First-principles data

When Au2 Br1 Cl3 Cs3 I1 (I-4m2, no. 119) is calculated with PET-MAD-S 1.6 (machine-learned potential), the formation energy from the elements is -1.3 eV per atom.
When TiS (P-6m2) is calculated with DFT-PBEsol, the elastic stiffness constant C13 is 101.1 GPa, the elastic stiffness constant C33 is 353.4 GPa, the elastic stiffness constant C44 is 160.4 GPa, the νH is 0.211, the polycrystalline P-wave velocity is 8.125 km s⁻¹ and the transverse acoustic velocity vT in polycrystalline form is 4.919 km s⁻¹.
When Ag2Te (Cmcm) is calculated with DFT-r2SCAN (remark: doubtful), the average electron effective mass is 0.24 m_0. Experimentally, Ag2Te (β, Fm-3m) has an electron mass of 0.11 m_e.
We ran PET-OMat-S+D3(BJ) (machine-learned potential) on ordered ZrNBr0.25Cl0.25I0.5 (Ama2, no. 40) and found that its bulk modulus K is 37 GPa.
We ran BEEF-vdW on sodium hydrogen selenide (NaHSe) (P2_1/m, no. 11) (remark: without LO-TO splitting) and found that its highest-frequency Γ mode without LO–TO splitting is 2274 cm^-1.
We ran PBEsol+DMFT on In2 Ni1 O4 (Imma, no. 74) and found that its maximum long-time d-shell magnetic moment in the paramagnetic phase is 1.869 Bohr magnetons and its max. instantaneous d moment is 1.905 Bohr magnetons.
We ran DFT-PBEsol on Al8 Fe4 La1 (I4/mmm, no. 139) (-0.75% biaxial strain in the (001) plane) and found that its lattice parameter a is 8.686 Å, its unit cell dimension c is 5.007 Å, its density ρ is 5.082 g cm⁻³, its ⟨dNN⟩ is 2.584 Å, its minimum first-shell coordination distance d_min of La is 2.979 Å and its distance from lanthanum to the furthest atom in its first coordination sphere is 3.316 Å. As measured, unstrained Al8 Fe4 La1 (tetragonal, I4/mmm) has a = 8.9 Å.
When Cr1 Ni3 S2 Se2 (Cmm2, no. 35) is calculated with DFT-PBEsol, the mean atomic volume is 18 Å^3/atom.
We ran DFT-r2SCAN on SnV2S5Te (P3m1) (+0.5% biaxial strain in the (0001) plane) and found that its DOS near EF (about ±0.2 eV) is 0.136 states/eV per atom, its spin polarization near the Fermi level is 84.01 % and its maximum local spin moment is 1.276 Bohr magnetons.
When Al6 La1 Y2 Zn6 (Fmmm, no. 69) is calculated with DFT-PBEsol, the elastic-constant Debye temperature TD is 399.3 K.
We ran PET-OMat-S (machine-learned potential) on Au4 Hf1 Sc1 (C2/m, no. 12) and found that its lowest Γ-point phonon frequency excluding acoustic modes (imaginary reported as negative) is 72.17 cm^-1.
We ran AM05 on WPbO4 (P213) and found that its orientationally averaged effective hole mass (harmonic average) is 4.243 m_0.
When C7 Si5 Ti2 (R3m, no. 160) (-0.75% biaxial strain in the (0001) plane) is calculated with DFT-PBEsol, the mean atomic volume is 11 Å^3/atom.
When GePtO4 (I41md) is calculated with DFT-r2SCAN, the mean atomic volume is 10 Å^3/atom.
We ran DFT-PBEsol on Al6 Cu1 Ir2 Pt3 (Cmmm, no. 65) (on the lattice of Pt3Ni2CuAl6) and found that its DOS near EF (about ±0.4 eV) is 0.304 states/eV per atom.
We ran DFT-r2SCAN on La3 Lu1 O9 Y2 (P3m1, no. 156) (-2.25% biaxial strain in the (10-10) plane) (remark: doubtful) and found that its orientationally averaged effective hole mass (harmonic average) is 3.889 m_0.
We ran DFT-HSE06 on PbTi3O7 (P21/m) (-3% uniaxial strain along [100], other dimensions held) and found that its calculated direct gap Eg,dir is 3.599 eV.
We ran PET-OMAD-S (machine-learned potential) on Cd7 S1 Te6 (R3m, no. 160) (-0.5% biaxial strain in the (0001) plane) and found that its strain energy Es is 0.391 meV/atom and its direction-averaged in-plane stress σip (positive for tension) is -0.370 GPa.
We ran MACE-MPA-0 (machine-learned potential) on cadmium stannate (Cd2SnO4) (C2/m, no. 12) and found that its mean atomic volume is 14 Å^3/atom. As measured, Cd2SnO4 (Pbam) has a volume of 12.51 Å³/atom (diffraction).
When Al3 As7 Ga4 (R3, no. 146) (at 6 GPa) is calculated with DFT-HSE06, the dilatation ΔV/V is -6.693 %.
When Bi1 Sb1 Se1 Te2 (C2, no. 5) is calculated with r²SCAN+D3(BJ), the average electron effective mass is 0.25 m_0.
When C10H4Cl2N4S4 (P21/c) is calculated with rVV10, the mean atomic volume is 14 Å^3/atom. In the lab, it shows a volume of 14.43 Å³/atom (293 K, diffraction).
We ran DFT-r2SCAN on monoclinic Cu2SiS3 (at 2.5 GPa) and found that its calculated band-gap energy is 1.8 eV. In experiments on Cu2SiS3 (Cc) at ambient pressure, the band gap is 2.56 eV (powder).
When Cs2CdSbH (P21/m) is calculated with DFT (LDA), the average electron effective mass is 0.34 m_0.
We ran DFT-r2SCAN on ordered In0.2Al0.4Ga0.4Sb (Cm, no. 8) (Cm order) and found that its formation energy from the elements is -0.2 eV per atom.
When Cd1 Cu7 (Fm-3m, no. 225) (at 5 GPa) is calculated with DFT-r2SCAN, the mean atomic volume is 12 Å^3/atom.
We ran SevenNet-l3i5 (machine-learned potential) on Nb1 O4 Zr1 (I-4m2, no. 119) and found that its formation energy from the elements is -2.8 eV per atom.
We ran TASK on Nb2V2Pt (P2/m) and found that its DOS near EF (about ±0.4 eV) is 1.026 states/eV per atom.
When silicon tetrafluoride (SiF4) (I-43m, no. 217) is calculated with vdW-DF2, the bulk modulus K is 13 GPa.
When CaAg6Ge2 (P4/mmm) (+2% biaxial strain in the (001) plane) is calculated with DFT-PBEsol, the DOS near EF (about ±0.2 eV) is 0.272 states/eV per atom, the strain energy Es is 3.680 meV/atom and the direction-averaged in-plane stress σip (positive for tension) is 1.549 GPa.
When Co1 Pt5 Si3 (I-4m2, no. 119) is calculated with DFT-PBEsol, the elastic stiffness constant C33 is 388.2 GPa, the elastic stiffness constant C44 is 63.87 GPa, the νH is 0.337, the polycrystalline P-wave velocity is 4.938 km s⁻¹, the transverse acoustic velocity vT in polycrystalline form is 2.451 km s⁻¹ and the elastic-constant Debye temperature TD is 334.8 K.
When SrRuO3 (I4/mcm) (at 4.5 GPa) is calculated with DFT-PBEsol, the calculated band-gap energy is 0.0 eV. Experiment gives SrRuO3 (Pnma) at ambient pressure a band gap of 0 eV (a metal, no gap).